Computed values

corundum-type Mg4Ta2O9; r2SCAN+D3; electronic permittivity: 3.59
rock-salt AgCl (Fm-3m), on the r2SCAN+rVV10 structure; DFT-r2SCAN; electronic permittivity: 4.60; vs observed: electronic permittivity 4 (NaCl type, infrared reflectivity oscillator fit)
YAP (YAlO3); revPBE; electronic permittivity: 4.11; vs observed: electronic permittivity 3.7 (orthorhombic distorted perovskite (Pbnm), single crystal, along c, 300 K, spectroscopic ellipsometry)
chalcopyrite CdGeP2 (I-42d, No. 122); DFT-r2SCAN; electronic permittivity: 10.7; vs observed: electronic permittivity 9.85 (chalcopyrite)
rock-salt LiCl (Fm-3m); revPBE+D3; electronic permittivity: 3.02; vs observed: electronic permittivity 2.79 (low temperature)
sphalerite ZnSe; DFT-r2SCAN; electronic permittivity: 6.41; vs observed: electronic permittivity 5.7
zinc blende GaP; revPBE; electronic permittivity: 10.6; vs observed: electronic permittivity 9.08
chalcopyrite ZnSiAs2 (I-42d, No. 122), geometry optimized with r2SCAN; DFT-HSE06 (remark: on the structure from r²SCAN); electronic permittivity: 10.3; vs observed: electronic permittivity 10.475 (along c)
BaTe4O9 (C2/c); DFT-PBE; electronic permittivity: 4.31
alpha-GaTe; BLYP (remark: it relaxed far from the starting structure); electronic permittivity: 4.93; vs observed: electronic permittivity 6.2
hexagonal perovskite Ba5Nb4O15; DFT-PBEsol; electronic permittivity: 5.14
pyrite FeS2, geometry optimized with r2SCAN; r2SCAN with independent particles and r2SCAN's gap; electronic permittivity: 15.2; vs observed: electronic permittivity 21.32 (infrared reflectivity oscillator fit)
orthorhombic BaY2ZnO5 (Pnma, No. 62); r2SCANh; electronic permittivity: 4.01
tetragonal spinel LiZnNbO4 (P4322); DFT-PBEsol; electronic permittivity: 4.61
zinc blende CdTe (F-43m, No. 216), using the r2SCAN-rVV10 relaxed structure; DFT-HSE06 (remark: on the structure from r²SCAN+rVV10); electronic permittivity: 7.04; vs observed: electronic permittivity 7.1 (zincblende, 300 K)
perovskite ErFeO3, structure relaxed with r2SCAN+D4; DFT-HSE06 (remark: on the structure from r²SCAN+D4); electronic permittivity: 4.96
monoclinic ZnWO4 (P2/c, No. 13); DFT-PBE; electronic permittivity: 5.23
columbite-(Mn) (MnNb2O6), structure relaxed with r2SCAN+D4; DFT-HSE06 (remark: on the structure from r²SCAN+D4); electronic permittivity: 4.98
rhombohedral LiNbO3 (R3c, No. 161), geometry optimized with r2SCAN; r2SCAN with independent particles and G0W0's gap; electronic permittivity: 4.56; vs observed: electronic permittivity 4.5 (single crystal, at 1060 nm, square of refractive index at 1.06 um)
tetragonal NH6AsO4 (I-42d, No. 122); DFT-HSE06; electronic permittivity: 2.34
orthorhombic BaSm2CuO5 (Pnma, No. 62); DFT-PBEsol; electronic permittivity: 7.34
monoclinic Sr2YNbO6 (P21/c, No. 14); BLYP; electronic permittivity: 4.48
wakefieldite (YVO4); DFT (LDA); electronic permittivity: 4.35
magnesite (MgCO3); PBE+D3; electronic permittivity: 2.78
zinc-blende AlP (F-43m); B3LYP; electronic permittivity: 7.05; vs observed: electronic permittivity 7.54
thenardite (Na2SO4) (Fddd, No. 70); B3LYP; electronic permittivity: 2.13
chalcostibite CuSbS2 (Pnma); RPBE; electronic permittivity: 13.1
melilite-type Ca2ZnSi2O7, using the r2SCAN-rVV10 relaxed structure; DFT-r2SCAN; electronic permittivity: 2.89
ZrSe3 (P21/m); RPBE; electronic permittivity: 7.39
rutile SnO2 (P42/mnm), on the r2SCAN+D4 structure; DFT-r2SCAN; electronic permittivity: 4.09; vs observed: electronic permittivity 4.05 (average over crystal directions)
NaCl-type KBr; DFT-PBE; electronic permittivity: 2.50; vs observed: electronic permittivity 2.34
orthorhombic YFeO3 (Pnma, No. 62), lattice parameters and atomic positions from r2SCAN+U; DFT-HSE06 (remark: on the structure from r²SCAN+U); electronic permittivity: 4.96